Simulation summary

Task: estimate the HISS result for the (110) surface of NiK2F6 (Fm-3m) (8.6 Å thick film).
Answer: calculated Eg 5.28 eV

Task: estimate the HSE06 hybrid DFT result for InCd2NaS4 (I-42m).
Answer: unit-cell edge length a 6.066 Å, unit cell dimension c 11.36 Å, calculated density 3.902 g cm⁻³, ⟨dNN⟩ 2.521 Å and minimum distance between any two atoms 2.467 Å

Task: estimate the r²SCAN+SOC result for the point defect V_Hf (q = 0) (site 2 of 2) in Al2GaCuRh2Hf3 (Cm) (pure-element reservoirs, 27-atom supercell) (remark: doubtful: it includes the strain energy of another functional's geometry).
Answer: formation energy 3.53 eV

Task: estimate the HSE06 hybrid DFT result for the (11-20) surface of La2SbSe (R-3m) (8.9 Å film).
Answer: DOS near EF (about ±0.2 eV) 0.416 states/eV per atom

Task: estimate the r2SCAN meta-GGA result for the (11-20) surface of PdHf2P2 (P63/mmc) (7.8 Å thick film).
Answer: calculated Eg 0.00 eV

Q: What does SevenNet-0 (machine-learned potential) give for Ga3Pd2NiMg3 (P-62m)?
A: The modulus of rigidity (Hill average) is 18.41 GPa, the polycrystalline Young's modulus (Hill) is 51.62 GPa, the single-crystal elastic constant C11 is 124.8 GPa, the single-crystal elastic constant C12 is 86.24 GPa, the single-crystal elastic constant C13 is 82.74 GPa and the single-crystal elastic constant C33 is 83.07 GPa.

Task: estimate the HSE06+D3(BJ) result for La2SeSTe4 (Amm2) (remark: doubtful: it includes the strain energy of another functional's geometry).
Answer: heat of formation -1.50 eV atom⁻¹

Task: estimate the rMS-RPBEl result for the (100) surface of MoKPO5Cl (P4/nmm) (9.7 Å thick film).
Answer: net spin moment 0.11 Bohr magnetons per atom

Q: What does HSE06 hybrid DFT give for AuAgLa2Si2 (C2/m)?
A: The calculated Eg is 0.00 eV.

Task: estimate the DD-PBE0 result for 2H-WSe2 (P63/mmc).
Answer: calculated Eg 1.34 eV
When it is measured, the band gap is 1.2 eV (n-type).

Q: What does GGA-PBEsol give for Ge substituting for In in TiAl3-type Pd3In (I4/mmm) (1 in 8)?
A: The DOS near EF (about ±0.4 eV) is 0.540 states/eV per atom.

Task: estimate the EAM (force field) result for TaTi5 (P-62m) (remark: doubtful: the cell is unstable against strain in DFT).
Answer: single-crystal elastic constant C44 32.57 GPa, Voigt-Reuss-Hill Poisson ratio ν_VRH 0.369, aggregate compressional wave velocity VP 4.804 km s⁻¹, vt (polycrystal) 2.188 km s⁻¹ and Debye characteristic temperature from elastic data 281.3 K

Q: What does r2SCAN meta-GGA give for the (010) surface of NiCu5Al4 (Cm) (6.1 Å film) (remark: doubtful)?
A: The DOS near EF (about ±0.2 eV) is 0.484 states/eV per atom.

Task: estimate the HSEsol result for Fe2EuP2 (I4/mmm).
Answer: net spin moment 1.37 Bohr magnetons per atom
In the lab, Fe2EuP2 (I4/mmm) shows a saturation moment per atom of 1.34 μB (ThCr2Si2-type, powder, 2 K, magnetization vs field).

Q: What does optPBE-vdW give for the (001) surface of AlNi4 (Imma) (11.9 Å thick film)?
A: The net spin moment is 0.17 Bohr magnetons per atom.

Q: What does MS1 give for the point defect Cu_Pd (next to 2 Au and 10 Pd) in AuPd7 (Fm-3m) (1/28 substitution)?
A: The DOS near EF (about ±0.4 eV) is 1.410 states/eV per atom.

Task: estimate the GGA-PBEsol result for the (001) surface of BaScAuTe3 (P21/m) (9.6 Å film).
Answer: surface formation energy 0.30 J/m2

Task: estimate the GGA-PBEsol result for the (001) surface of InSc2N (Cmcm) (4.5 Å thick film).
Answer: electron work function 3.32 eV

Task: estimate the EAM (force field) result for the (100) surface of Ni3Pt4Fe (I4/mmm) (9.5 Å thick film).
Answer: surface formation energy 2.54 J/m2

Q: What does HSE06 hybrid DFT give for the (0001) surface of InCa3N3 (P63/m) (5.0 Å thick film)?
A: The ionisation energy is 4.48 eV.

Task: estimate the HSE06 hybrid DFT result for a neutral Te interstitial in La3Bi2Te (P-3m1) (24-atom cell, from the pure elements) (remark: doubtful: it includes the strain energy of another functional's geometry).
Answer: formation energy 1.64 eV

Task: estimate the v2-sregTM result for the (110) surface of In3Sr2Ba (P4/mmm) (8.6 Å thick film).
Answer: DOS near EF (about ±0.2 eV) 0.910 states/eV per atom

Task: estimate the optB86b-vdW result for the (100) surface of InAu2Pd (I-4m2) (10.3 Å thick film) (remark: doubtful: it includes the strain energy of another functional's geometry).
Answer: surface formation energy 1.24 J/m2

Task: estimate the vdW-DF3-opt1 result for the (010) surface of Sc6Au5Ga (Cmmm) (21.4 Å film) (remark: doubtful).
Answer: DOS near EF (about ±0.2 eV) 0.758 states/eV per atom